First-principles data

* AgAuC₂Ir₂Y₄ (space group I4/mmm, #139): DFT-PBEsol volume 18.8 Å³/atom
* CaZn3O4 (space group Pm-3m): DFT-PBEsol density 5.798 g/cm³, mean distance to the nearest neighbour 2.207 Å, lattice constant a 4.414 Å, mean distance from Ca to its 6 nearest neighbours 2.207 Å, mean distance from Zn to its 6 nearest neighbours 2.207 Å
* Ga₂In₃P₇Tl₂ (space group R3m, #160): DFT-r2SCAN formation energy -0.23 eV/atom
* CdGa₂Hf (space group C2/m, #12): N12 volume 17.6 Å³/atom
* AgRh₂Sc (space group P4/mmm, #123): PET-OMat-S (machine-learned potential) elastic constant C44 76.33 GPa, Poisson's ratio (Hill average) 0.324, longitudinal speed of sound in a polycrystal 4.851 km/s, transverse speed of sound in a polycrystal 2.474 km/s, elastic Debye temperature 327.2 K
* Mo₃V₅ (space group P4/mmm, #123): MACE-MPA-0 (machine-learned potential) shear modulus (Hill average) 52.30 GPa, Young's modulus (Hill average) 146.2 GPa, elastic constant C11 390.6 GPa, elastic constant C12 148.8 GPa, elastic constant C13 164.3 GPa, elastic constant C33 404.8 GPa
* chalcopyrite AgInSe2 (space group I-42d): DFT-PBEsol volume 27.3 Å³/atom [measured: volume = 27.27 Å³/atom (diffraction)]
* BaCaBiSbO6 (space group R3): PBEsol+D3(BJ) (remark: doubtful) hole mass (harmonic mean over directions) 1.407 m_e
* AuBi₃Ni (space group P2₁/m, #11), +6.75% [010]/[001] shear strain: DFT-r2SCAN density of states within about 0.2 eV of the Fermi level 0.421 states/eV per atom, energy relative to the unstrained cell 3.437 meV/atom, shear stress 0.723 GPa
* BZr₂ (space group R3m, #160): DFT-PBEsol density of states within about 0.2 eV of the Fermi level 0.797 states/eV per atom, Drude plasma energy (mean over directions) 3.370 eV, Drude plasma energy (in the basal plane) 3.904 eV, Drude plasma energy (along c) 1.895 eV, resistivity times mean free path, ρλ (mean over directions) 14.53 10⁻¹⁶ Ω m², resistivity times mean free path, ρλ (in the basal plane) 11.10 10⁻¹⁶ Ω m²
* In₅N₆Sc (space group P4̄m2, #115): r2SCAN50 theoretical smallest direct gap 3.654 eV
* Ba3Ti2O7 (space group I4/mmm): SevenNet-0+D3(BJ) (machine-learned potential) lowest optical phonon at the zone centre (negative if imaginary) -161.4 cm⁻¹
* CuAt (space group F-43m): DFT (LDA) (remark: without LO-TO splitting) highest zone-center phonon 138 cm-1
* Ga2GeSe (space group I-42d): optB88-vdW theoretical smallest direct gap 0.242 eV
* AlGe₂MgY (space group P3m1, #156): WC density of states within about 0.2 eV of the Fermi level 0.173 states/eV per atom
* As₂CaRhRu (space group I4̄m2, #119): DFT-r2SCAN density of states within about 0.2 eV of the Fermi level 0.359 states/eV per atom, Drude plasma energy (mean over directions) 4.011 eV, Drude plasma energy (in the basal plane) 3.946 eV, Drude plasma energy (along c) 4.139 eV, resistivity times mean free path, ρλ (mean over directions) 17.43 10⁻¹⁶ Ω m², resistivity times mean free path, ρλ (in the basal plane) 18.19 10⁻¹⁶ Ω m²
* I₈Li₂ScY (space group C2/m, #12): TASK (remark: doubtful) electron effective mass 1.51 m_e
* CGe₂Si₂ (space group R3m, #160), biaxially strained by +1.2% in the (0001) plane: DFT-r2SCAN (remark: without LO-TO splitting) highest zone-center phonon 783 cm-1
* BiOSe (space group I4/mmm, #139): SevenNet-0 (machine-learned potential) formation energy -0.83 eV/atom
* SrPdSb (space group P-6m2), +3% uniaxial strain along [1-100], other dimensions held: LAK density of states within about 0.2 eV of the Fermi level 0.523 states/eV per atom, mean Fermi velocity 5.832 10⁵ m/s, uniaxial stress, positive in tension 3.220 GPa
* AlBGa₃P₅ (space group R3m, #160), -0.75% axial strain in the [112̄0] direction: DFT-PBEsol volume 18.4 Å³/atom
* CaFe2Al3 (space group P4/mmm), on the lattice of CaRu2Al3: DFT-PBEsol magnetic moment 0.55 μB/atom
* Y3AsS2 (space group P-3m1): PET-OMat-S (machine-learned potential) bulk modulus 85 GPa
* Se (space group R-3): r2SCAN+D3(BJ) (remark: doubtful) lattice thermal conductivity across the c axis at 300 K 1.189 W/(m K), lattice thermal conductivity along the c axis at 300 K 0.456 W/(m K) [measured: Se (gray (trigonal), P3121): thermal conductivity = 1.31 W/(m K) (in the basal plane, 298 K), thermal conductivity = 4.52 W/(m K) (along c, 298 K)]
* BrCl₃LiNa₃ (space group P4/mmm, #123): DFT-r2SCAN mean electronic relative permittivity 2.568, long-wavelength refractive index (mean over directions) 1.603, birefringence (extraordinary less ordinary index) 0.001
* As₃Cd₂Ge₂P (space group C2, #5): DFT-PBEsol bulk modulus 63 GPa
* K4BeP2 (space group R-3m): DFT-r2SCAN highest zone-centre vibration of the computed cell 872.8 cm⁻¹
* Fe₂SiSn (space group Immm, #71): DFT (LDA) volume 12.2 Å³/atom
* H₃Nb₂S₆Ta (space group Cm, #8): r2SCAN+D3(BJ)+SOC volume 15.0 Å³/atom
* CaRuSi₂ (space group P4/mmm, #123): DFT-r2SCAN volume 16.3 Å³/atom
* AsGa₃NSb (space group Cc, #9): DFT-PBEsol volume 19.8 Å³/atom
* MgS₂Zn (space group R3̄m, #166): DFT-HSE06 theoretical smallest direct gap 3.348 eV